Simulation summary

At the PBE level, Pb2ZnS2Se (P3m1) shows a calculated density of 6.806 g/cc, a mean nearest-neighbour distance of 2.727 Å, a lattice constant a of 4.084 Å, a c-axis lattice parameter of 10.52 Å and a mean Zn-site bond distance (CN = 6) of 2.782 Å. At the SevenNet-0 (machine-learned potential) level, ordered LiTa₀.₅Nb₀.₅O₃ (R3̄, #148) (remark: without LO-TO splitting) shows a top zone-centre optical mode of 859 1/cm. At the PBEsol level, Co₂PdNi (R3̄m, #166) shows a magnetization M of 1.05 μ_B/atom. According to PBEsol, Mn4HgPb (P-6m2) (-2.4% biaxial strain in the (10-10) plane) has a V/N of 15.8 Å3/atom. According to PBE, InAl₅P₆ (Pmm2, #25) (remark: doubtful) has a me* of 0.35 m0. At the PBE level, La₂ScAlO₆ (P4/mmm, #123) shows a me* of 0.66 m0. According to LDA, alpha-molybdenum monoboride (-2.4% biaxial strain in the (001) plane) has a mean in-plane stress (negative in compression) of -17.59 GPa. According to LDA, trigonal selenium (+2% uniaxial strain along [11-20], other dimensions held) (remark: doubtful: it relaxed to a cell whose proportions differ from the given one's by over 8%) has a me* of 0.06 m0. According to LDA, Ba₃SSe₂ (P6̄m2, #187) has a me* of 0.62 m0. At the PBE0@PBE level, ordered W₀.₇₅Mo₀.₂₅S₁.₂₅Se₀.₇₅ (Pm, #6) (at 8 GPa) shows a calculated lowest direct band-gap energy E_dir of 2.202 eV. According to LDA, ordered W₀.₅Mo₀.₅SSe (P6̄m2, #187) has a calculated lowest direct band-gap energy E_dir of 0.734 eV. As measured, W0.5Mo0.5SSe (alloy, P63/mmc) has an optical gap of 1.74 eV (nanostructure, UV-Vis absorbance). At the LAK level, Pb2BiTaO6 (R-3) (remark: doubtful) shows a directionally averaged hole effective mass (harmonic mean) of 0.529 m0. At the r2SCAN level, ordered Ge₀.₅Si₀.₅O₂ (P2₁, #4) shows a shortest center-to-vertex distance in the Ge coordination polyhedron of 1.720 Å and a longest Ge–neighbour distance in the first coordination sphere of 1.738 Å. At the PBE level, Hf₆CoBi₂ (P6̄2m, #189) (+3% biaxial strain in the (0001) plane) shows a V/N of 22.2 Å3/atom. According to PBE, Sr₂ZrRuO₆ (C2/m, #12) (+1% uniaxial strain along [100]) has a magnetization M of 0.20 μ_B/atom. According to PBEsol, InGaAlSb₃ (P3m1, #156) (+0.75% uniaxial strain along [1-100]) has a V/N of 30.8 Å3/atom.